Calculated properties

1. cubic TcN2 [Pa-3]: DFT (r2SCAN) volume 9.9 Å³/atom
2. tetragonal GeSiS4 [I-4]: hybrid DFT (HSE06) volume 23.6 Å³/atom
3. monoclinic Mg2RhHfTaO8 [C2]: hybrid DFT (HSE06) volume 11.8 Å³/atom
4. tetragonal Y2SbO2 [I4/mmm]: DFT (r2SCAN) volume 19.6 Å³/atom
5. cubic Cs2Pb2O3 [I213]: r2SCAN+rVV10 volume 26.1 Å³/atom
6. tetragonal Cu2Se [P4212]: DFT (r2SCAN) volume 19.0 Å³/atom; vs experiment: Cu2Se (F-43m): volume = 16.60 Å³/atom (diffraction)
7. TiPtGa [P63/mmc]: DFT-PBEsol volume 14.9 Å³/atom
8. cubic NiP2 [Pa-3]: DFT (r2SCAN) volume 13.4 Å³/atom; vs experiment: NiP2 (C2/c): volume = 14.50 Å³/atom (diffraction)
9. orthorhombic NbPtAl [Imma]: DFT (r2SCAN) volume 15.7 Å³/atom
10. monoclinic HoTaO4 [P2/c]: DFT (r2SCAN) volume 12.1 Å³/atom
11. CaGe2O5 [Pbca]: DFT (r2SCAN) volume 10.9 Å³/atom; vs experiment: CaGe2O5 (P1): volume = 11.28 Å³/atom (diffraction)
12. trigonal YAgZnAs2 [P3m1]: hybrid DFT (HSE06) volume 21.2 Å³/atom